{"formula": "Lu6Al2N", "sg": "Fm-3m", "xc": "N12", "calculated electronic band gap [eV]": 0.00}
{"formula": "V12AlSn3", "sg": "Fm-3", "xc": "HSE06", "calculated electronic band gap [eV]": 0.00}
{"formula": "WMoSe2Te2", "sg": "Cm", "case": "sheet, 1 layer", "xc": "evGW0@PBEsol", "calculated electronic band gap [eV]": 1.99}
{"formula": "TiBi4", "sg": "C2/c", "case": "(001) surface, 6.8 Å film", "xc": "r2SCAN", "calculated electronic band gap [eV]": 0.00}
{"formula": "Sc2IrAg", "sg": "Fm-3m", "case": "(110) surface, 4.6 Å film", "xc": "PBEsol", "calculated electronic band gap [eV]": 0.00}
{"formula": "Ni2AgIn2", "sg": "P3m1", "xc": "HSEsol", "calculated electronic band gap [eV]": 0.00}
{"formula": "Mg2Hg2SeTe3", "sg": "Pm", "xc": "r2SCAN", "calculated electronic band gap [eV]": 1.03}
{"formula": "Ag2Cu3Al8", "sg": "Cmmm", "case": "(110) surface, 20.5 Å film", "xc": "r2SCAN+SOC", "calculated electronic band gap [eV]": 0.00}
{"formula": "RhAg3Zn4", "sg": "P4/mmm", "case": "(110) surface, 6.5 Å film", "xc": "HSE06", "calculated electronic band gap [eV]": 0.00}
{"formula": "ScWN3", "sg": "P21/m", "xc": "HSE06", "calculated electronic band gap [eV]": 2.63}
{"formula": "Ba2Cu4Zn5", "sg": "C2/m", "xc": "HSE06", "calculated electronic band gap [eV]": 0.00}
{"formula": "(010) Ge6SiC surface", "sg": "Cm", "case": "7.5 Å film", "xc": "r2SCAN", "calculated electronic band gap [eV]": 0.19}
{"formula": "Ba4Sr2Ca3", "sg": "C2/m", "xc": "HISS", "calculated electronic band gap [eV]": 0.00}
{"formula": "ordered SnMoS2.5Se1.5", "sg": "Cm", "case": "two-dimensional (2D) nanosheet, 1 layer", "xc": "r2SCAN+D3(BJ)-ATM", "calculated electronic band gap [eV]": 0.46}
{"formula": "GaTaO4", "sg": "Pna21", "xc": "HSE06", "calculated electronic band gap [eV]": 4.82, "lab value": "GaTaO4 (P2/c): band gap 4.61 eV (powder, diffuse reflectance)"}
{"formula": "Hf5CN4", "sg": "I4/mmm", "xc": "HSE06", "calculated electronic band gap [eV]": 0.00}
{"formula": "ordered Mg0.25Zn0.75Se0.125S0.375Te0.5", "sg": "Fmm2", "xc": "optPBE-vdW", "calculated electronic band gap [eV]": 1.10}
{"formula": "BaSrSnGeN4", "sg": "I-4", "xc": "HSE06", "calculated electronic band gap [eV]": 2.99}
{"formula": "La3P2", "sg": "R-3m", "xc": "SCAN+rVV10", "calculated electronic band gap [eV]": 0.00}
{"formula": "ordered Mo0.5W1.5Sb3", "sg": "Cm", "xc": "SOGGA", "calculated electronic band gap [eV]": 0.00}
{"formula": "(11-20) InBiO2 surface", "sg": "R-3m", "case": "8.4 Å film", "xc": "HSE06", "calculated electronic band gap [eV]": 0.00}
{"formula": "LiH2N", "sg": "C2/c", "case": "two-dimensional (2D) nanosheet, 1 layer", "xc": "r2SCAN+D3(BJ)", "remark": "doubtful: two programs disagree under rVV10", "calculated electronic band gap [eV]": 3.50}
{"formula": "Si3CO8", "sg": "C2", "xc": "B3PW91", "calculated electronic band gap [eV]": 8.43}
{"formula": "SrSiAs2O8", "case": "slab model of the (100) surface, about 12 Å thick (on the ordered crystal's own axes), with S for the outermost O", "xc": "r2SCAN", "calculated electronic band gap [eV]": 0.00}
{"formula": "LaPdSb2", "sg": "P4/nmm", "xc": "HSE06", "calculated electronic band gap [eV]": 0.00}
{"formula": "Pb2Ti3O8", "sg": "C2/m", "xc": "HSE06", "calculated electronic band gap [eV]": 3.15}
{"formula": "TiTe2", "sg": "P63mc", "case": "two-dimensional (2D) nanosheet, 1 layer", "xc": "LDA (VWN)", "calculated electronic band gap [eV]": 0.00, "lab value": "bulk TiTe2 (P-3m1): band gap 0 eV (metallic, no gap)"}
{"formula": "(100) K2NaNbO4 surface", "sg": "I-4", "case": "8.6 Å film", "xc": "HSE12s", "calculated electronic band gap [eV]": 4.72}
{"formula": "(110) hollandite-type MnO2 surface", "case": "13.7 Å film", "xc": "r2SCAN", "remark": "not the ground state", "calculated electronic band gap [eV]": 0.27, "lab value": "bulk MnO2 (α, I4/m): band gap 1.3 eV"}
{"formula": "La2Ni2O5", "sg": "P42/m", "xc": "HSE06", "calculated electronic band gap [eV]": 3.34}
{"formula": "(001) ScMoO4F surface", "sg": "C2/m", "case": "14.8 Å film", "xc": "HISS", "calculated electronic band gap [eV]": 6.15}
{"formula": "Mn4GaAl", "sg": "Cmmm", "case": "(100) surface, 3.9 Å film", "xc": "PBEsol+DMFT", "calculated electronic band gap [eV]": 0.00}